r²SCAN gives a two-dimensional (2D) nanosheet of 2H-SSeW (2 layers) (remark: doubtful) an ionization potential of 5.87 eV.
GGA-PBEsol predicts that the (110) surface plane of zinc-blende GaP (F-43m, no. 216) (11.5 Å film) has an ionization potential of 5.30 eV. Experiment gives the (110) surface of GaP (F-43m) an ionisation energy of 6.01 eV ((110) face).
LDA gives a two-dimensional (2D) nanosheet of ordered HfSe0.75S1.25 (Cm, no. 8) (3 layers) an ionization potential of 6.06 eV.
LDA gives the (11-20) surface plane of ordered ZnSe0.5Te0.5 (R3m, no. 160) (6.2 Å film) an ionization potential of 5.63 eV.
HSE06@PBE gives the (10-10) surface plane of wurtzite AlP (P63mc, no. 186) (13.4 Å film) an ionization potential of 6.12 eV.
GGA-PBEsol predicts that the (10-10) surface plane of wurtzite AsGa (P63mc, no. 186) (10.3 Å film) has an ionization potential of 4.87 eV. Experimentally, AsGa (F-43m) has an ionisation energy of 5.5 eV (photoemission threshold).
revPBE predicts that a sheet of WMoSe2Te2 (remark: doubtful) has an ionization potential of 5.28 eV.
GGA-PBEsol gives the (010) surface plane of ordered Ga0.5Al0.5N (Cm, no. 8) (6.3 Å film) an ionization potential of 5.94 eV.